crystal; symmetry; system; functional; remark; mean atomic volume [Å³/atom]; measured
BeZn2SSe2; Imm2; -; r2SCAN; -; 19.8; -
NbMoS4; No. 59; -; rVV10; -; 19.3; -
MgY3Al2; P4/mmm; -; HSE06; -; 24.6; -
ZnSnSSe; No. 10; -; AM05; -; 21.4; -
Cr2V3; No. 166; -; SevenNet-l3i5 (machine-learned potential); -; 12.6; -
NbWFe2Co8; P-4m2; +0.75% biaxial strain in the (100) plane; CHGNet 0.3.0 (machine-learned potential); -; 12.0; -
VIn2Cl5Br; No. 107; -; r2SCAN; -; 26.4; -
Rb2Cs2TeSe; No. 11; -; PBEsol; doubtful: it relaxed to a cell whose proportions differ from the given one's by over 8%; 48.7; -
Sr3NiO4; R-3c; -; r2SCAN; -; 15.5; -
B2 TiAu; Pm-3m; at 5 GPa; EAM (force field); -; 17.4; TiAu (Pm-3m) at ambient pressure: volume 17.23 Å³/atom (diffraction)
C8H5FN4; No. 2; under 3 GPa pressure; HSE06+D3(BJ); -; 8.8; -
cubic perovskite SrNbO3; Pm-3m; at 15 GPa; PBEsol; -; 12.1; SrNbO3 (Pnma) at ambient pressure: volume 13.07 Å³/atom (diffraction)